DFT results

r2SCAN meta-GGA gives the (11-20) surface of In3PAs2 [P3m1] (8.5 Å film) an IP of 5.2 eV.

rev-vdW-DF2 predicts that a freestanding sheet of Cl5IMg3 [P31m, No. 157] (layer number N = 1) has an IP of 7.3 eV.

PBEsol+D3 gives Hg2Te3Zn(010) [Imm2, No. 44] (13.8 Å thick) an IP of 5.1 eV.

GGA-PBE predicts that a freestanding sheet of ReS3SeV (remark: doubtful) has an IP of 5.2 eV.

WC gives ordered Cs0.5Rb0.5F(11-20) [R-3m, No. 166] (6.3 Å thick) an IP of 4.6 eV.

optB86b-vdW predicts that a neutral Ge monovacancy (V_Ge) in a sheet of germanium monohydride (36 atoms per supercell) has an IP of 5.0 eV.

GGA-PBE predicts that a freestanding sheet of I-copper tungsten sulfide (layer count 2) has an IP of 5.7 eV.

HSE06 hybrid DFT predicts that aluminum niobate(100) [P21, No. 4] (9.7 Å thick) has an IP of 8.6 eV.

GGA-PBE predicts that beta-silicon nitride(0001) (7.3 Å thick) has an IP of 5.8 eV.

HSE06+D3(BJ) predicts that the (100) surface of In3P2Sb [I-4m2] (8.6 Å film) has an IP of 5.1 eV.

DFT-LDA gives a freestanding sheet of ordered GaSe0.5S0.5 [P3m1, No. 156] (layer count 3) (remark: doubtful) an IP of 6.0 eV.

GGA-PBEsol predicts that the (001) surface of Na4ZnCdS4 [I222] (21.8 Å film) has an IP of 4.8 eV.

HSE03 gives SeTe2(100) [C2, No. 5] (7.2 Å thick) (remark: doubtful: the k-points may have missed a band edge, or a crossing of bands) an IP of 5.1 eV.

GGA-PBEsol predicts that a freestanding sheet of 3R-molybdenum disulfide [R3m, No. 160] (layer count 3) (remark: doubtful) has an IP of 5.2 eV. As measured, MoS2 (2H monolayer, P63/mmc) has an ionisation energy of 6.02 eV (monolayer, UPS).

PW91 gives Ga2NP(100) [Pmn21, No. 31] (3.5 Å thick) an IP of 5.6 eV.

DFT-LDA gives 9R-zinc sulfide(11-20) (3.7 Å thick) an IP of 6.4 eV. Measurements on ZnS (phase not stated) find an ionisation energy of 7.5 eV.

revPBE+D3(BJ) gives a freestanding sheet of ordered Bi2Se0.5S2.5 [Pm, No. 6] (layer count 3) (remark: doubtful) an IP of 5.4 eV.

HSE06@PBE gives anatase hafnium oxide(001) [I41/amd, No. 141] (13.1 Å thick) an IP of 7.1 eV.

HSE06@PBE predicts that double perovskite La2LiO6Ta(010) (8.6 Å thick) has an IP of 6.6 eV.

DFT-LDA gives ordered Sc0.5Al0.5N(11-20) [P3m1, No. 156] (5.0 Å thick) an IP of 4.5 eV.

PBE0@PBE gives a freestanding sheet of Hf2Se6Zr [P-31m, No. 162] (layer count 3) an IP of 6.2 eV.

HSEsol predicts that Cu2InO4Sc(010) [C2/m, No. 12] (4.9 Å thick) has an IP of 5.1 eV.

rSCAN predicts that zinc-blende boron nitride(110) (12.7 Å thick) has an IP of 7.0 eV.

GGA-PBE gives the (11-20) surface of InGaAlSb3 [P3m1] (6.7 Å film) an IP of 4.7 eV.